First-principles data

Ag2Ga2SSe3 (space group P1), P1 order with 50% unlike pairs by DFT (PBEsol) → atomic volume 23.2 Å^3/atom
NpAu2Ge2 (space group I4/mmm) by OFR2 (remark: not the ground state) → atomic volume 19.6 Å^3/atom
MnSn2 (manganese distannide) (space group I4/mmm) by DFT-LDA (remark: not the ground state) → atomic volume 20.3 Å^3/atom; vs experiment: MnSn2 (I4/mcm): volume = 20.13 Å³/atom (diffraction)
Al4C2SSe (space group I-4) by PET-OMat-S+D3(BJ) (machine-learned potential) → atomic volume 15.7 Å^3/atom
In3Ga4BSb8 (space group P3m1) by PET-OMAD-S (machine-learned potential) → atomic volume 29.3 Å^3/atom
K4Li2AlGaP4 (space group I222) by PET-MAD-S 1.6 (machine-learned potential) → atomic volume 23.0 Å^3/atom
GaHfZr2N4 (space group P2/m) by DFT (PBEsol) → atomic volume 11.2 Å^3/atom
C2F6Hg2O6S2 (space group P-1), at a pressure of 1.5 GPa by optB88-vdW → atomic volume 13.5 Å^3/atom; vs experiment: C2F6Hg2O6S2 (P-1) at ambient pressure: volume = 15.53 Å³/atom (diffraction)
C6Al2Cl10N2S4 (space group P-1), +1% uniaxial strain along [001] by rVV10 → atomic volume 21.6 Å^3/atom; vs experiment: unstrained C6Al2Cl10N2S4 (P-1): volume = 22.63 Å³/atom (293 K, diffraction)
NbTa5Mo6 (space group Immm), at a pressure of 9 GPa by PET-MAD-S 1.6 (machine-learned potential) → atomic volume 16.0 Å^3/atom
WS2 (space group P-6m2), -0.75% biaxial strain in the (0001) plane by r2SCAN+D3(BJ) → atomic volume 18.3 Å^3/atom; vs experiment: unstrained WS2 (R3m): volume = 17.74 Å³/atom (diffraction)
Al8SiCN4S2 (space group Amm2), -3% uniaxial strain along [100] by r2SCAN meta-GGA → atomic volume 13.6 Å^3/atom
RuCl2F6 (space group R-3) by rev-vdW-DF2 → atomic volume 16.6 Å^3/atom
TiSi2O6 (space group C2) by r2SCAN meta-GGA → atomic volume 14.3 Å^3/atom
UNiP2 (space group P4/nmm) by r2SCAN meta-GGA (remark: doubtful) → atomic volume 16.2 Å^3/atom
Co2CuIn2 (space group I4/mmm), +1.2% axial strain in the [100] direction by PET-OMat-S (machine-learned potential) → atomic volume 15.3 Å^3/atom
La4Pd3Rh (space group P-1), P1-ordered, unlike-pair fraction 25% by DFT (PBEsol) → atomic volume 24.1 Å^3/atom
Cu2AuInTiSe4 (space group P-42m) by r2SCAN meta-GGA → atomic volume 25.0 Å^3/atom
La4Ag3Au (space group P4/mmm), at a pressure of 4 GPa by DFT (PBEsol) → atomic volume 24.7 Å^3/atom
Mn3Si (space group Fm-3m), -0.5% biaxial strain in the (001) plane by MACE-MPA-0 (machine-learned potential) → atomic volume 10.8 Å^3/atom; vs experiment: unstrained Mn3Si (Fm-3m): volume = 11.67 Å³/atom (diffraction)
Zr2Mo3WO16 (space group P1), (001) biaxial strain, ε = +1% by r2SCAN meta-GGA → atomic volume 13.2 Å^3/atom
Hf8Pt (space group I4/mmm) by r2SCAN+D3(BJ)-ATM → atomic volume 20.7 Å^3/atom
ReW3O12 (space group Im-3m) by PET-OMat-S (machine-learned potential) → atomic volume 14.2 Å^3/atom
SrBr2 (strontium bromide) (space group P63/mmc) by SCAN → atomic volume 29.9 Å^3/atom; vs experiment: SrBr2 (P4/n): volume = 32.22 Å³/atom (diffraction)
ordered Cd0.75Hg0.25S (space group Amm2) by Stillinger-Weber (force field) → atomic volume 27.3 Å^3/atom
C8H6I4 (space group P-1) by r2SCAN+D3(BJ) → atomic volume 16.8 Å^3/atom
Sc5Bi4Se (space group Immm) by DFT (PBEsol) → atomic volume 24.9 Å^3/atom
YPt7 (space group Fm-3m) by PET-OMAD-S (machine-learned potential) → atomic volume 15.8 Å^3/atom
Bi4As2Se3 (space group P-3m1), +1.5% axial strain in the [1-100] direction by MACE-MPA-0+D3(BJ) (machine-learned potential) → atomic volume 27.7 Å^3/atom
Zr2CoNiBi2 (space group P-4m2) by WC → atomic volume 19.7 Å^3/atom
Ba6SSe3Te2 (space group C2/m), (100) biaxial strain, ε = -0.8% by DFT (PBEsol) → atomic volume 36.4 Å^3/atom
FePtNi14 (space group Amm2), (100) biaxial strain, ε = -2.25% by r2SCAN meta-GGA → atomic volume 10.7 Å^3/atom